DFT results

Within B3LYP, D022 titanium trialuminide is found to have a length of lattice vector a of 3.834 Å and a c lattice constant of 8.686 Å. Measurements on it find a = 3.844, c = 8.596 Å (D0_22). IrAs3 (Im-3) was studied in DFT-PBEsol, where its length of lattice vector a equals 8.484 Å. In experiments on IrAs3 (Im-3), a = 8.467 Å (skutterudite, 298 K). Within r²SCAN+rVV10, ThBa3Se7 (Imm2) is found to have a length of lattice vector a of 5.825 Å, a unit cell dimension b of 12.484 Å and a c lattice constant of 9.534 Å. Within RPBE, CaC2-type cerium dicarbide is found to have a length of lattice vector a of 3.812 Å and a c lattice constant of 6.352 Å. In the lab, CeC2 (I4/mmm) shows a = 3.88, c = 6.49 Å (C11). rutile manganese difluoride (P4_2/mnm) was studied in PBE+U, where its length of lattice vector a equals 4.986 Å and its c lattice constant equals 3.364 Å. When it is measured, a = 4.88, c = 3.32 Å (rutile type). Within BEEF-vdW, Ga3Rh (P4_2/mnm) is found to have a length of lattice vector a of 6.605 Å and a c lattice constant of 6.735 Å. In the lab, it shows a = 6.481, c = 6.527 Å (powder XRD). Ag2KPS4 (I-42m) was studied in HSE06+D3, where its length of lattice vector a equals 6.578 Å and its c lattice constant equals 7.967 Å. In experiments on it, a = 6.598, c = 8.155 Å (single crystal, 293 K, single-crystal X-ray diffraction). neodymium ditelluride (NdTe2) (P4/nmm) was studied in PBE0, where its length of lattice vector a equals 4.481 Å and its c lattice constant equals 9.136 Å. In experiments on it, a = 4.413, c = 9.026 Å (diffraction). Within revPBE, LuPd3 (Pm-3m) is found to have a length of lattice vector a of 4.119 Å. Measurements on it find a = 4.036 Å (diffraction). Within RPBE, ZrB12 (Fm-3m) is found to have a length of lattice vector a of 7.443 Å. When ZrB12 (Fm-3m) is measured, a = 7.408 Å (cubic). alpha-trimagnesium dibismuthide was studied in r²SCAN+D4, where its length of lattice vector a equals 4.646 Å and its c lattice constant equals 7.373 Å. As measured, Mg3Bi2 (P-3m1) has a = 4.675, c = 7.416 Å (α (low-temperature), La2O3 type). Within revPBE+D3, AgInTe2 (I-42d) is found to have a length of lattice vector a of 6.447 Å and a c lattice constant of 12.708 Å. In the lab, it shows a = 6.42, c = 12.59 Å (chalcopyrite, 298 K).